tetragonal FeRh$_{4}$AuGa$_{2}$ in P4/mmm, No. 123, neutral Rh antisite on the Ga site (next to 4 Fe and 8 Rh), 32-atom cell by r²SCAN (remark: doubtful: it relaxed to a cell whose proportions differ from the given one's by over 8%) -> electronic DOS in a window of about ±0.4 eV centered on the Fermi energy 0.598 states/eV per atom, spin polarization around the Fermi energy -23.09 %, total spin moment m$_{s}$ of the cell 21.07 μB, maximum local spin moment 3.469 μB
orthorhombic Ag$_{2}$TeS (1 0 0) in Cmc2$_{1}$, No. 36, 6.7 Å film by PBEsol -> valence band maximum below the vacuum level 4.80 eV
cubic cesium hexachlorocerate(IV) in Fm$\bar{3}$m, No. 225 by MACE-MPA-0 (machine-learned potential) -> mean atomic volume 36.7 Å³/atom; vs lab value: Cs2CeCl6 (P-3m1): volume = 32.48 Å³/atom (diffraction)
Al in I4/mmm, Bi substituting for Al, 1 in 36 by BEEF-vdW -> substitution energy E$_{sub}$ 1.85 eV
tetragonal Nb$_{5}$Pd$_{4}$Au (1 1 0) in P4/mmm, No. 123, 7.9 Å film by r2SCAN+SOC -> electronic DOS in a window of about ±0.2 eV centered on the Fermi energy 0.937 states/eV per atom
hexagonal WCoGe (10$\bar{1}$0) in P$\bar{6}$2m, No. 189, 5.2 Å film by HSE12s -> computed energy band gap 0.00 eV
cubic niobium (1 1 1) in Fd$\bar{3}$m, No. 227, 11.0 Å film by HSEsol -> computed energy band gap 0.00 eV; vs lab value: bulk Nb (Im-3m): band gap = 0 eV (a metal, no gap)
MoPd12Au3 in P4/mmm, neutral Pd vacancy (site 2 of 5), 32-atom cell by r²SCAN -> average nearest-neighbor outward relaxation at the defect site -0.027 Å, displacement d$_{max}$ of the most displaced host atom 0.043 Å
rhombohedral ZnSn$_{2}$Bi (11$\bar{2}$0) in R3m, No. 160, 8.7 Å film by HSE06 -> work function Φ 4.12 eV
tetragonal MgLaPd$_{2}$Zn (1 0 0) in I$\bar{4}$m2, No. 119, 6.0 Å film by HSE06 (remark: doubtful) -> work function Φ 3.64 eV
tetragonal FePt$_{2}$Ni in P4/mmm, No. 123 by PBEsol -> electronic DOS in a window of about ±0.4 eV centered on the Fermi energy 0.957 states/eV per atom, spin polarization around the Fermi energy -50.98 %, maximum local spin moment 3.178 μB
monoclinic In$_{6}$GaP$_{6}$Sb in Cm, No. 8, neutral Sb antisite on the In site (site 6 of 6), 42-atom cell by r²SCAN -> average nearest-neighbor outward relaxation at the defect site 0.144 Å, displacement d$_{max}$ of the most displaced host atom 0.178 Å
WC-type ruthenium monoboride, Ag incorporated on the Ru sublattice, 1 in 18 by MS1 (remark: doubtful: it includes the strain energy of another functional's geometry) -> substitution energy E$_{sub}$ 3.71 eV
tetragonal Ba$_{2}$Ni$_{3}$PdP$_{8}$ in P$\bar{4}$m2, No. 115 by PET-OMat-S (machine-learned potential) (remark: doubtful: the cell is unstable against strain in DFT) -> bulk modulus 97 GPa
tetragonal Pt$_{2}$Pd$_{3}$Cu (1 0 1) in P4/mmm, No. 123, 10.7 Å film by r²SCAN -> work function Φ 4.90 eV
tetragonal GdPt$_{2}$Si$_{2}$ in P4/nmm, No. 129 by HSEsol -> net magnetic moment μ 1.44 μ_B/atom